First-principles data

Compound	Space group	System	Theory	Remark	Result	experiment
ZrTaW₄	P6₃mc, no. 186	-	PET-OMat-S (machine-learned potential)	-	transverse wave speed c_T in a polycrystalline solid 2.120 km/s; Debye temperature derived from elastic moduli 270.3 K	-
Ni₃P	P1, no. 1	S_P defect, site fraction 1/8	r2SCAN+rVV10	doubtful: the average over energy may be far from the value at the Fermi level itself, and can even change the other way	average DOS within approximately ±0.4 eV of the Fermi level 0.623 states/eV per atom	-
Nb₂MoSe₆	C2/m, no. 12	2D sheet, 1L nanosheet	r2SCAN+D3(BJ)	-	work function Φ 5.42 eV	-
Ba₂Sr₂PBr₅	Immm, no. 71	-	DFT (PBEsol)	-	hole effective mass (harmonic mean over directions) 0.834 mₑ	-
Pb4CdTe5	C2/m	(100) surface, 11.6 Å film	HSE06 hybrid DFT	-	E_vac − E_CBM 3.91 eV	-
AuSn₃Sb	P2₁/c, no. 14	(001) surface, film 11.9 angstroms in thickness	r2SCAN+rVV10	doubtful	average DOS within approximately ±0.2 eV of the Fermi level 0.478 states/eV per atom	-
Sn₃TeSe₈	R3̄m, no. 166	-	r2SCAN+D3(BJ)	-	cell volume per atom 26.9 A^3/atom	-
MgYPdAg	F4̄3m, no. 216	-	DFT (PBEsol)	-	elastic stiffness constant C44 20.57 GPa; ν (Hill average) 0.390; longitudinal wave speed c_L in a polycrystal 4.029 km/s; transverse wave speed c_T in a polycrystalline solid 1.714 km/s; Debye temperature derived from elastic moduli 214.4 K	-
Ti5NbC2N4	P3m1	neutral C vacancy (site 2 of 2), 48-atom cell, from the pure elements	r2SCAN+D3(BJ)-ATM	-	formation energy E_f 1.40 eV	-
Nb₃Cr₃C	Fd3̄m, no. 227	Ti_Cr defect (6-fold site), site fraction 1/12	r2SCAN meta-GGA	-	a-axis lattice constant 11.54 angstrom; mean dopant-site bond length (CN = 6) 2.547 angstrom; relative change in mean atomic volume 1.157 %	-
Zr₄MnRh₃	P4/mmm, no. 123	(110) surface, film 11.4 angstroms in thickness	r2SCAN meta-GGA	doubtful	magnetic moment 0.25 μ_B/atom	-
Ba₄SrCa₂	R3̄m, no. 166	Ta_Ca defect, doped with 25% tantalum	HSE06 hybrid DFT	-	average DOS within approximately ±0.4 eV of the Fermi level 1.220 states/eV per atom	-
ScOBr	Pmmn	sheet, 1 layer	DFT-LDA	-	hole effective mass (harmonic mean over directions) 1.105 mₑ	-
La2TeS2	Fddd	-	HSE06 hybrid DFT	-	computed energy band gap 1.89 eV	-
TaMo₄CN₄	P3m1, no. 156	P_C defect, site fraction 1/4	SOGGA	-	average DOS within approximately ±0.4 eV of the Fermi level 0.425 states/eV per atom	-
Nb₄CoIr₃	Pm, no. 6	-	DFT (PBEsol)	-	cell volume per atom 15.4 A^3/atom	-
Ba₃Sc₂O₇	I4/mmm, no. 139	-	HSE06 hybrid DFT	-	average DOS within approximately ±0.4 eV of the Fermi level 0.752 states/eV per atom	-
Fe3Co	I4/mmm	neutral Co vacancy, 32-atom cell, Fe-rich	r2SCAN meta-GGA	-	formation energy E_f 2.34 eV	-
La₈P₄Se₂S	C2/m, no. 12	-	PET-OMat-S (machine-learned potential)	-	Hill shear modulus 33.10 GPa; modulus of elasticity (Hill average) 84.42 GPa; maximum phonon frequency at Γ (simulation cell) 259.5 cm-1; excess enthalpy over a mechanical mixture of C2/m La₈P₄S₃ and C2/m La₈P₄Se₃ 7.071 meV per atom; ν (Hill average) 0.275; longitudinal wave speed c_L in a polycrystal 4.434 km/s	-
InGaB₂P₄	Amm2, no. 38	Gaᵢ⁰ defect, 32-atom supercell, referenced to the pure elements	DFT (PBEsol)	-	formation energy E_f 2.78 eV	-
orthorhombic LuMnO₃	-	-	r2SCAN+rVV10	-	computed widest gap in the density of states around E_F 0.537 eV; computed highest occupied to lowest unoccupied eigenvalue gap 0.191 eV	LuMnO3 (P63cm): band gap = 1.1 eV (single crystal, onset of optical conductivity)
NiHfAs₂	-	slab model of the (001) surface, ca. 13 Å thick, in the ordered crystal's own setting, outermost As sites occupied by P	HSE06 hybrid DFT	-	computed energy band gap 0.00 eV	-
LiLaGe₂	Pnma, no. 62	V_Li⁰ defect, 32-atom supercell, referenced to the pure elements	r2SCAN meta-GGA	-	formation energy E_f 1.18 eV	-
MnHfAs₂	P3̄m1, no. 164	V_Hf⁰ defect, 32-atom simulation cell	DFT (PBEsol)	-	average DOS within approximately ±0.4 eV of the Fermi level 0.539 states/eV per atom; spin polarization around the Fermi energy -1.66 %; total spin moment m_s of the cell 26.19 μB; maximum atom-resolved spin moment 3.292 μB	-
HfZr₃Mo₄Si₄	Pm, no. 6	-	HSE06 hybrid DFT	-	computed energy band gap 0.00 eV	-
SrCuInSe₃	P2₁/m, no. 11	(010) surface, film 4.0 angstroms in thickness	PET-MAD-S 1.6+D3(BJ) (machine-learned potential)	-	specific surface energy 0.50 J m-2	-
RuO2	P42/mnm	Mn substituting for Ru, 1 in 8	WC	doubtful: it includes the strain energy of another functional's geometry	substitution energy -1.69 eV	-
NbW	Amm2, no. 38	-	HSE06 hybrid DFT	doubtful	average DOS within approximately ±0.2 eV of the Fermi level 0.679 states/eV per atom	-
AlPO4	Cmcm	Sn substituting for P, 1 in 8	r2SCAN+D3(BJ)-ATM	-	substitution energy 7.07 eV	-
Ti₄SiBi₂	-	slab model of the (101) surface, ca. 9 Å thick, in the ordered crystal's own setting, outermost Ti sites occupied by Zr	HSE06 hybrid DFT	-	average DOS within approximately ±0.2 eV of the Fermi level 0.640 states/eV per atom	-
Sr₂TaNb₄O₉	P4/mmm, no. 123	C_O defect (next to 2 Ta), site fraction 1/18	r2SCAN+D3(BJ)	-	average DOS within approximately ±0.4 eV of the Fermi level 0.172 states/eV per atom	-
W₂Mo₂GeSi₇	Cm, no. 8	V_Mo⁰ defect, 36-atom simulation cell	r2SCAN meta-GGA	-	mean outward relaxation of the nearest neighbours around the defect -0.044 angstrom; largest host-atom relaxation distance 0.139 angstrom	-